Ag₂AsO₃F (C2/c, no. 15)
functional: PBEsol
bulk modulus: 47 GPa

SnBiSbTe4, sheet, +3% uniaxial strain in its plane, at right angles to a shortest lattice vector
functional: PBEsol
hole mass (harmonic mean over directions): 0.384 m_e

Zn5S4Te (I-4m2), +1% biaxial strain in the (001) plane
functional: Stillinger-Weber (force field)
volume: 22 Å³ per atom

bismuth titanium oxide (BiTiO₃) (R3m, no. 160)
functional: r2SCAN
density of states within about 0.4 eV of the Fermi level: 0.555 states/eV per atom

silver zinc tin telluride (Ag₂ZnSnTe₄) (Ama2, no. 40)
functional: PBEsol
density: 6.028 g/cm³
mean distance to the nearest neighbour: 2.666 Å
lattice constant a: 8.941 Å
lattice constant b: 8.923 Å
lattice constant c: 12.57 Å

GeSi2Sb4 (P21/m)
functional: PBEsol
mean distance from the Sb site to its 3 nearest neighbours: 2.682 Å

hafnium niobium molybdenum nitride (Hf₂NbMoN₄) (P3m1, no. 156), +1.6% isotropic strain within the (0001) plane
functional: PET-OMat-S (machine-learned potential)
energy relative to the unstrained cell: 6.924 meV/atom
mean in-plane stress, positive in tension: 5.977 GPa

ordered Mo₀.₇₅W₀.₂₅S₂ (P6̄m2, no. 187)
functional: PBE+D3(BJ)
density: 5.824 g/cm³
mean distance to the nearest neighbour: 2.401 Å
lattice constant a: 3.149 Å
lattice constant c: 24.17 Å
mean distance from the W site to its 6 nearest neighbours: 2.407 Å

NiO (Pmn21), on the lattice of SnO
functional: LDA
calculated band gap: 0.0 eV
expt.: unstrained NiO (phase not stated): band gap 4.0 eV (bulk, approximate value)

Cu-Co-Ni compound CuCo₂Ni (P6̄m2, no. 187)
functional: WC
net magnetic moment: 1.0 μB per atom

Cs2GeF6 (Fm-3m), on the lattice of Cs2SiF6
functional: PBEsol
remark: without LO-TO splitting
highest zone-center phonon frequency: 575 cm⁻¹
expt.: unstrained Cs2GeF6 (Fm-3m): highest zone-centre phonon 614 cm⁻¹ (powder, Raman)

W-Cr compound W₄Cr (R3̄m, no. 166), -1% isotropic strain within the (112̄0) plane
functional: PBEsol
density of states within about 0.2 eV of the Fermi level: 0.544 states/eV per atom
energy relative to the unstrained cell: 5.093 meV/atom
mean in-plane stress, positive in tension: -5.493 GPa

η-AuSn₄ (Ccce, no. 68)
functional: PBEsol
formation energy: -0.1 eV per atom
expt.: AuSn4 (phase not stated): formation enthalpy -9.25 kcal/mol (298.15 K)

Ru-Ir-Co compound RuIrCo₂ (C2/m, no. 12), +0.8% [010] uniaxial strain
functional: PBEsol
calculated band gap: 0.0 eV

Ca₂N (dicalcium nitride) (R3̄m, no. 166)
functional: revPBE
remark: doubtful: it includes the strain energy of another functional's geometry
formation energy: -0.6 eV per atom

Cd2BeSeTe2 (P3m1)
functional: PBE
formation energy: -0.4 eV per atom

VS₂ (vanadium disulfide), free-standing 2D crystal
functional: r2SCAN
remark: doubtful
ionization potential: 5.8 eV

ordered W₀.₅Mo₀.₅S₁.₅Te₀.₅ (P2₁/m, no. 11)
functional: r2SCAN+rVV10
volume: 20 Å³ per atom

CaCd2AsBi (P3m1)
functional: PW91
calculated band gap: 0.0 eV

HfMoSeTe₃ (P3m1, no. 156), +1% isotropic strain within the (0001) plane
functional: rev-vdW-DF2
volume: 27 Å³ per atom

scandium iron fluoride (ScFeF₅) (Cmcm, no. 63)
functional: r2SCAN
net magnetic moment: 0.0 μB per atom

TiF (titanium monofluoride) (P6₃/mmc, no. 194), pressurized to 10 GPa
functional: MACE-MPA-0 (machine-learned potential)
volume: 10 Å³ per atom

Nb-Ni-Al compound NbNi₉Al₂ (P4/mmm, no. 123)
functional: r2SCAN
remark: doubtful
density of states within about 0.4 eV of the Fermi level: 0.481 states/eV per atom

fluorite-type platinum dialuminide
functional: PW91
density of states within about 0.2 eV of the Fermi level: 0.397 states/eV per atom
mean Fermi velocity: 9.894 10⁵ m/s